Relaxed structures from a DFT study of interstitial F in Al2O3 (R-3c)

They can include metastable forms, forms that only their symmetry keeps from distorting, and reference structures, such as a clean host or a free molecule. Many lattices were held, and may come from another functional.

A supercell with the defect (32 Al, 1 F and 48 O atoms, charge +1), relaxed in r2SCAN:
81
Lattice="-4.7539 -8.2341 0 -9.5079 0 0 -4.7539 -2.7447 -8.6536" pbc="T T T"
Al -14.266 -8.236 -8.415
Al -9.521 -8.216 -8.419
Al -11.908 -4.128 -8.427
Al -7.106 -4.127 -8.431
O -13.322 -9.644 -7.614
O -8.637 -9.611 -7.598
O -15.935 -8.338 -7.595
O -11.168 -8.317 -7.583
O -13.538 -6.76 -7.57
O -8.782 -6.745 -7.566
O -10.958 -5.472 -7.573
O -6.205 -5.49 -7.571
O -8.744 -4.254 -7.576
O -13.538 -4.239 -7.577
O -11.208 -2.612 -7.568
O -6.396 -2.624 -7.597
Al -9.568 -2.833 -6.946
Al -11.886 -6.833 -6.729
Al -7.123 -6.846 -6.725
Al -4.783 -2.778 -6.735
Al -16.822 -9.566 -6.332
Al -11.839 -9.531 -6.32
Al -14.251 -5.496 -6.253
Al -9.499 -5.518 -6.225
F -7.697 -2.884 -5.482
O -10.241 -9.716 -5.419
O -12.607 -8.116 -5.405
O -7.918 -8.08 -5.422
O -10.435 -6.868 -5.403
O -15.183 -6.815 -5.381
O -12.607 -5.605 -5.414
O -7.846 -5.593 -5.392
O -10.218 -4.048 -5.403
O -5.445 -4.028 -5.399
O -12.828 -2.75 -5.432
O -9.503 -1.839 -5.442
O -15.456 -9.327 -5.21
Al -9.53 -8.233 -4.559
Al -11.89 -4.121 -4.594
Al -14.235 -8.134 -4.496
Al -7.012 -4.228 -4.496
Al -7.147 -6.881 -4.068
Al -11.86 -6.848 -4.084
Al -4.738 -2.739 -4.089
Al -9.537 -2.827 -3.908
O -8.542 -4.137 -3.251
O -3.827 -4.117 -3.251
O -4.024 -1.254 -3.254
O -10.968 -8.239 -3.241
O -13.502 -6.963 -3.227
O -8.791 -6.973 -3.237
O -11.145 -5.366 -3.242
O -6.387 -5.399 -3.213
O -6.391 -2.865 -3.241
O -11.181 -2.847 -3.239
O -8.797 -1.271 -3.208
O -6.218 -8.16 -3.139
Al -9.507 -5.507 -2.391
Al -4.734 -5.487 -2.394
Al -7.13 -1.373 -2.4
Al -2.387 -1.35 -2.396
Al -14.271 -8.231 -1.88
Al -9.512 -8.24 -1.93
Al -11.891 -4.113 -1.926
Al -7.116 -4.118 -1.887
O -7.872 -8.359 -1.078
O -12.613 -8.348 -1.075
O -10.237 -6.758 -1.078
O -5.471 -6.733 -1.066
O -12.808 -5.479 -1.087
O -8.053 -5.49 -1.086
O -10.228 -4.228 -1.098
O -5.474 -4.223 -1.076
O -7.861 -2.64 -1.08
O -3.105 -2.635 -1.085
O -10.428 -1.383 -1.072
O -5.673 -1.367 -1.066
Al -7.13 -6.87 -0.279
Al -11.894 -6.846 -0.28
Al -9.511 -2.757 -0.233
Al -4.746 -2.752 -0.241

A supercell with the defect (64 Al, 1 F and 96 O atoms, charge +1), relaxed in r2SCAN:
161
Lattice="9.5079 -5.4894 -4.3268 0 10.9788 -4.3268 9.5079 5.4894 4.3268" pbc="T T T"
O 10.232 4.011 -7.569
Al 9.523 5.489 -6.731
Al 9.526 2.735 -6.252
Al 7.183 6.926 -6.325
Al 11.888 6.867 -6.251
F 6.57 5.34 -5.483
O 8.594 1.365 -5.41
O 6.424 2.623 -5.396
O 11.156 2.63 -5.391
O 8.83 4.203 -5.391
O 13.545 4.245 -5.38
O 10.971 5.497 -5.406
O 4.759 6.385 -5.444
O 8.78 6.751 -5.418
O 13.534 6.757 -5.404
O 6.406 8.347 -5.406
O 11.155 8.347 -5.41
O 8.587 9.604 -5.409
O 13.345 9.616 -5.388
O 3.565 7.142 -5.217
Al 9.518 -0.004 -4.571
Al 11.888 4.12 -4.562
Al 9.504 8.228 -4.569
Al 14.265 8.221 -4.571
Al 7.256 3.994 -4.496
Al 4.767 8.342 -4.489
Al 9.513 -2.74 -4.097
Al 7.131 1.329 -4.086
Al 11.886 1.371 -4.081
Al 9.528 5.491 -4.084
Al 14.264 5.489 -4.075
Al 2.364 9.637 -4.071
Al 7.15 9.609 -4.087
Al 11.857 9.587 -4.105
Al 16.669 9.606 -4.109
Al 4.726 5.404 -3.905
O 7.854 -2.837 -3.26
O 5.721 4.088 -3.254
O 0.739 6.979 -3.253
O 10.222 9.488 -3.253
O 15.029 9.468 -3.251
O 17.39 11.102 -3.268
O 10.429 -4.107 -3.244
O 12.616 -2.842 -3.245
O 10.235 -1.263 -3.248
O 8.055 -0.011 -3.244
O 12.806 -0.002 -3.242
O 5.486 1.252 -3.242
O 10.241 1.253 -3.242
O 7.879 2.812 -3.223
O 3.112 2.863 -3.248
O 12.616 2.855 -3.24
O 10.434 4.118 -3.238
O 15.188 4.12 -3.24
O 3.081 5.388 -3.241
O 7.867 5.357 -3.243
O 12.614 5.383 -3.238
O 5.464 6.961 -3.207
O 10.237 6.974 -3.249
O 14.994 6.971 -3.232
O 8.046 8.222 -3.248
O 12.812 8.243 -3.244
O 17.565 8.237 -3.243
O 5.505 9.508 -3.224
O 3.106 11.112 -3.235
O 7.847 11.089 -3.247
O 12.557 11.106 -3.243
O 3.289 8.322 -3.145
Al 14.198 10.886 -2.624
Al 7.123 -1.355 -2.401
Al 11.881 -1.37 -2.411
Al 4.752 2.722 -2.39
Al 9.529 2.733 -2.398
Al 14.265 2.748 -2.409
Al 2.376 6.892 -2.389
Al 7.132 6.858 -2.392
Al 11.885 6.863 -2.404
Al 16.652 6.856 -2.405
Al 9.467 10.949 -2.405
Al 4.754 10.992 -2.388
Al 11.696 12.393 -2.007
Al 4.75 0.011 -1.92
Al 9.504 -0.003 -1.927
Al 14.261 -0.004 -1.935
Al 2.367 4.116 -1.924
Al 7.146 4.113 -1.883
Al 11.888 4.126 -1.924
Al 16.643 4.115 -1.925
Al 4.748 8.245 -1.872
Al 9.503 8.224 -1.924
Al 14.271 8.196 -1.9
Al 7.126 12.356 -1.921
O 3.827 -1.317 -1.055
O 1.643 -0.09 -1.079
O 6.401 -0.111 -1.083
O 11.153 -0.114 -1.087
O 15.909 -0.118 -1.094
O 4.027 1.496 -1.08
O 8.776 1.481 -1.084
O 13.533 1.474 -1.08
O 1.457 2.75 -1.085
O 6.211 2.743 -1.081
O 10.958 2.749 -1.091
O 15.715 2.744 -1.089
O 4.033 4.017 -1.101
O 8.785 4.006 -1.077
O 13.533 3.999 -1.081
O 18.292 4.007 -1.086
O 1.652 5.602 -1.084
O 6.401 5.595 -1.081
O 11.157 5.603 -1.081
O 15.911 5.592 -1.075
O 13.341 6.845 -1.077
O 3.833 6.858 -1.069
O 8.584 6.856 -1.085
O 6.404 8.122 -1.069
O 11.154 8.118 -1.091
O 8.768 9.709 -1.088
O 13.552 9.667 -1.078
O 6.212 10.987 -1.074
O 10.937 10.968 -1.108
O 8.775 12.24 -1.083
O 6.403 13.835 -1.082
O 11.099 13.882 -1.102
Al 11.872 1.384 -0.287
Al 16.644 1.369 -0.286
Al 11.876 9.597 -0.267
Al 2.377 1.385 -0.238
Al 7.129 1.37 -0.238
Al 4.753 5.488 -0.233
Al 9.514 5.496 -0.237
Al 14.257 5.476 -0.237
Al 7.129 9.61 -0.236
Al 9.493 13.732 -0.235
Al 4.754 2.745 0.245
Al 14.254 2.742 0.23
Al 9.487 2.76 0.231
Al 7.133 6.866 0.247
Al 11.887 6.862 0.24
Al 9.508 10.981 0.237
O 15.203 1.329 1.036
O 5.673 1.375 1.083
O 10.373 1.363 1.051
O 7.851 2.636 1.078
O 12.584 2.637 1.058
O 5.479 4.228 1.078
O 10.234 4.235 1.076
O 14.981 4.215 1.088
O 8.05 5.491 1.079
O 12.807 5.494 1.084
O 5.482 6.749 1.083
O 10.238 6.756 1.076
O 7.861 8.347 1.082
O 10.432 9.607 1.069
O 7.865 10.868 1.082
Al 7.129 4.118 1.915
Al 11.882 4.138 1.927
Al 9.51 8.238 1.914
Al 9.509 5.493 2.4
O 8.581 4.121 3.24
O 8.783 6.979 3.234

A supercell with the defect (32 Al, 1 F and 48 O atoms, charge +1), relaxed in HSE06:
81
Lattice="-4.7509 -8.2288 0 -9.5018 0 0 -4.7509 -2.7429 -8.6486" pbc="T T T"
Al -14.258 -8.231 -8.409
Al -9.516 -8.212 -8.412
Al -11.9 -4.126 -8.421
Al -7.1 -4.124 -8.427
O -13.315 -9.639 -7.609
O -8.629 -9.604 -7.592
O -15.927 -8.329 -7.596
O -11.162 -8.313 -7.578
O -13.531 -6.756 -7.566
O -8.777 -6.741 -7.562
O -10.952 -5.471 -7.571
O -6.201 -5.485 -7.568
O -8.738 -4.254 -7.575
O -13.529 -4.236 -7.573
O -11.2 -2.61 -7.565
O -6.392 -2.623 -7.593
Al -9.561 -2.836 -6.949
Al -11.88 -6.83 -6.727
Al -7.119 -6.84 -6.723
Al -4.779 -2.775 -6.732
Al -16.808 -9.557 -6.325
Al -11.835 -9.527 -6.315
Al -14.242 -5.491 -6.25
Al -9.495 -5.52 -6.22
F -7.691 -2.888 -5.477
O -10.235 -9.711 -5.417
O -12.605 -8.114 -5.401
O -7.912 -8.074 -5.419
O -10.432 -6.868 -5.401
O -15.175 -6.803 -5.377
O -12.599 -5.604 -5.411
O -7.842 -5.591 -5.388
O -10.214 -4.059 -5.4
O -5.437 -4.024 -5.396
O -12.814 -2.746 -5.428
O -9.511 -1.858 -5.44
O -15.411 -9.31 -5.235
Al -9.523 -8.23 -4.559
Al -11.88 -4.121 -4.594
Al -14.227 -8.114 -4.488
Al -7.003 -4.229 -4.494
Al -7.146 -6.876 -4.066
Al -11.85 -6.844 -4.081
Al -4.733 -2.737 -4.085
Al -9.527 -2.829 -3.901
O -4.021 -1.253 -3.253
O -10.961 -8.235 -3.239
O -13.492 -6.956 -3.223
O -8.786 -6.97 -3.235
O -11.138 -5.363 -3.24
O -6.382 -5.397 -3.21
O -8.535 -4.137 -3.247
O -3.823 -4.114 -3.25
O -6.386 -2.865 -3.238
O -11.172 -2.843 -3.243
O -8.79 -1.269 -3.209
O -6.212 -8.156 -3.143
Al -9.501 -5.504 -2.39
Al -4.73 -5.482 -2.392
Al -7.125 -1.373 -2.401
Al -2.385 -1.349 -2.398
Al -14.261 -8.227 -1.877
Al -9.506 -8.236 -1.929
Al -11.883 -4.111 -1.925
Al -7.111 -4.116 -1.885
O -7.866 -8.354 -1.079
O -12.605 -8.343 -1.074
O -10.231 -6.754 -1.077
O -5.468 -6.73 -1.065
O -12.801 -5.476 -1.087
O -8.049 -5.487 -1.084
O -10.221 -4.225 -1.1
O -5.471 -4.222 -1.075
O -7.857 -2.638 -1.081
O -3.102 -2.633 -1.087
O -10.422 -1.383 -1.073
O -5.67 -1.366 -1.066
Al -7.126 -6.867 -0.279
Al -11.887 -6.841 -0.281
Al -9.505 -2.756 -0.234
Al -4.743 -2.751 -0.243

A supercell with the defect (32 Al, 1 F and 48 O atoms, charge +1), relaxed in PBEsol:
81
Lattice="-4.7727 -8.2666 0 -9.5455 0 0 -4.7727 -2.7555 -8.6721" pbc="T T T"
Al -14.321 -8.271 -8.43
Al -9.558 -8.248 -8.435
Al -11.954 -4.145 -8.442
Al -7.133 -4.144 -8.448
O -13.37 -9.684 -7.632
O -8.67 -9.652 -7.618
O -15.997 -8.375 -7.611
O -11.213 -8.35 -7.602
O -13.591 -6.786 -7.587
O -8.816 -6.772 -7.583
O -10.998 -5.494 -7.59
O -6.227 -5.513 -7.588
O -13.592 -4.259 -7.595
O -8.777 -4.276 -7.593
O -11.254 -2.621 -7.584
O -6.423 -2.633 -7.615
Al -9.603 -2.846 -6.963
Al -4.803 -2.79 -6.754
Al -11.931 -6.86 -6.747
Al -7.15 -6.875 -6.743
Al -16.889 -9.607 -6.345
Al -11.887 -9.567 -6.334
Al -14.307 -5.519 -6.264
Al -9.535 -5.54 -6.236
F -7.745 -2.898 -5.498
O -9.543 -1.832 -5.457
O -10.282 -9.757 -5.432
O -12.654 -8.144 -5.417
O -7.946 -8.112 -5.434
O -10.477 -6.895 -5.416
O -15.243 -6.845 -5.393
O -12.655 -5.628 -5.426
O -7.876 -5.619 -5.404
O -10.254 -4.057 -5.417
O -5.469 -4.042 -5.412
O -12.882 -2.763 -5.445
O -15.528 -9.371 -5.205
Al -9.567 -8.268 -4.573
Al -11.936 -4.136 -4.607
Al -14.289 -8.168 -4.508
Al -7.04 -4.247 -4.508
Al -11.905 -6.875 -4.091
Al -7.174 -6.91 -4.074
Al -4.757 -2.751 -4.096
Al -9.572 -2.839 -3.919
O -11.189 -5.385 -3.251
O -8.572 -4.156 -3.259
O -3.84 -4.134 -3.26
O -4.04 -1.258 -3.263
O -11.009 -8.272 -3.249
O -13.554 -6.993 -3.232
O -8.826 -7.004 -3.245
O -6.413 -5.421 -3.218
O -11.225 -2.862 -3.247
O -6.418 -2.878 -3.25
O -8.832 -1.274 -3.216
O -6.239 -8.189 -3.141
Al -9.543 -5.529 -2.4
Al -4.751 -5.509 -2.403
Al -7.158 -1.38 -2.41
Al -2.394 -1.356 -2.407
Al -14.326 -8.264 -1.881
Al -9.549 -8.274 -1.932
Al -11.936 -4.13 -1.928
Al -7.143 -4.135 -1.888
O -12.66 -8.384 -1.078
O -7.901 -8.395 -1.081
O -10.275 -6.785 -1.081
O -5.489 -6.757 -1.068
O -12.859 -5.501 -1.09
O -8.087 -5.513 -1.089
O -10.266 -4.248 -1.101
O -5.493 -4.242 -1.08
O -7.891 -2.65 -1.084
O -3.115 -2.644 -1.089
O -10.47 -1.39 -1.076
O -5.697 -1.373 -1.069
Al -11.94 -6.874 -0.285
Al -7.156 -6.899 -0.285
Al -9.548 -2.769 -0.238
Al -4.763 -2.763 -0.246
